First-principles data

formula & space group & case & functional & remark & result & observed \\
\hline
Mo$_{5}$Ru$_{3}$Ni$_{2}$ & Cm & 10 GPa & r2SCAN & - & calculated electronic band gap 0.00 eV & - \\
Ca2ReO4 & I4/mmm & - & PBEsol & - & cell volume per atom 12.6 Å³/atom & - \\
Ti3HfCN3 & P4/mmm & +4.5% uniaxial strain along [110] & r2SCAN & - & cell volume per atom 10.5 Å³/atom & - \\
ReMo2Se4Te2 & P3m1 & - & r2SCAN+rVV10 & - & magnetic moment per atom 0.10 μB/atom & - \\
Sc$_{2}$CoNiO$_{6}$ & P2$_{1}$/c & - & r2SCAN & - & heat of formation -2.52 eV atom⁻¹ & - \\
Ir$_{8}$Ge & I4/mmm & +3% biaxial strain parallel to (110) & PET-OMat-S (machine-learned potential) & - & ΔE vs. the undeformed cell 20.60 meV/atom; avg. in-plane stress (+ = tension) 7.804 GPa & - \\
Nb$_{5}$MoPt$_{4}$ & P4/mmm & - & SCAN & - & calculated electronic band gap 0.00 eV & - \\
Sc$_{4}$ZrLi$_{5}$ & P4/mmm & - & HSE12s & - & cell volume per atom 20.8 Å³/atom & - \\
Mg$_{6}$SnSiNF & F$\bar{4}$3m & - & LDA & doubtful: it includes the strain energy of another functional's geometry & heat of formation -0.80 eV atom⁻¹ & - \\
LaAu$_{6}$Si$_{2}$ & P4/mmm & - & HSE06 & - & calculated electronic band gap 0.00 eV & - \\
Hf$_{2}$RhAu$_{3}$ & P4mm & - & OFR2 & - & R(589 nm) 44.92 %; n(589 nm) 4.104; imaginary part of the refractive index at 589 nm 1.937; n(193 nm) 1.526; imaginary part of the refractive index at 193 nm 2.513 & - \\
Na2MgZrSeS3 & C2/m & C2/m order with 44% unlike pairs & HSE06 & - & calculated electronic band gap 1.73 eV & - \\
SiS & Cmc2$_{1}$ & +2.25% axial strain along [100] at fixed cross-section & rVV10 & - & mean nearest-neighbour (NN) spacing 2.197 Å; smallest first-neighbour distance of sulfur 2.197 Å; largest S–ligand distance in the first coordination shell 2.197 Å & - \\
HfGe2 & I4/mmm & - & r2SCAN & - & cell volume per atom 17.7 Å³/atom & HfGe2 (Cmcm): volume = 18.03 Å³/atom (diffraction) \\
Al$_{6}$AsN$_{5}$ & P31m & - & SevenNet-l3i5 (machine-learned potential) & - & stiffness matrix element C44 72.86 GPa; Poisson's ratio (Voigt–Reuss–Hill average) 0.290; isotropic aggregate V$_{P}$ 8.772 km s⁻¹; polycrystalline transverse sound velocity 4.766 km s⁻¹; θ$_{D}$ from the mean sound velocity 688.2 K & - \\
Cu2HgSiSeTe3 & Cm & +1% biaxial strain in the (100) plane & r2SCAN & doubtful: the gap is so narrow that the bands may be crossed or inverted & calculated smallest valence-to-conduction band gap at the same k-point 0.168 eV & - \\